Computed values

[r²SCAN] BaAu2 (P6/mmm): incompressibility = 51 GPa
[r²SCAN] SbP3O9 (Cc): incompressibility = 44 GPa
[r²SCAN] Nb3GeC (Cmcm): incompressibility = 220 GPa
[r²SCAN] SmIn2Bi (P4/mmm): incompressibility = 56 GPa
[r²SCAN] titanium(IV) oxide-II: incompressibility = 229 GPa [measured: bulk modulus = 258 GPa (powder)]
[r²SCAN] TiV3 (P4/nmm): incompressibility = 123 GPa
[r2SCAN+rVV10] Hg2SiF5 (Cm): incompressibility = 23 GPa
[r2SCAN+U] Mn2Cr3O12 (P21/c): incompressibility = 31 GPa
[PBEsol] SbSiTe3 (R-3): incompressibility = 23 GPa
[r²SCAN] ZrCuSiAs-type LaZnAsO (P4/nmm): incompressibility = 75 GPa
[r²SCAN] Hf4BN2 (Cmcm): incompressibility = 219 GPa
[r2SCAN+rVV10] LiSrSb2 (Pnma): incompressibility = 34 GPa
[r2SCAN+rVV10] InTeS (P21/c): incompressibility = 37 GPa
[r²SCAN] Fe5Pd (P4/mmm): incompressibility = 178 GPa
[r²SCAN] Zr2Au2In (P4/mbm): incompressibility = 136 GPa
[r²SCAN] Nb2SbS2 (P21/m): incompressibility = 74 GPa
[r²SCAN] Ti3ZnC2 (P6_3/mmc): incompressibility = 155 GPa
[r2SCAN+U] CsNiCrF6 (Imma): incompressibility = 63 GPa
[r²SCAN] TiCrAs (P-62m): incompressibility = 118 GPa
[r2SCAN+rVV10] Ga5As3S3 (Pmm2): incompressibility = 54 GPa
[r²SCAN] Hf4BN3 (Pm-3m): incompressibility = 251 GPa
[r2SCAN+rVV10] CaGe4O9 (C2): incompressibility = 131 GPa
[r2SCAN+rVV10] Sc2TiO5 (Cmc21): incompressibility = 176 GPa
[r²SCAN] antiperovskite Sc3InN (Pm-3m): incompressibility = 113 GPa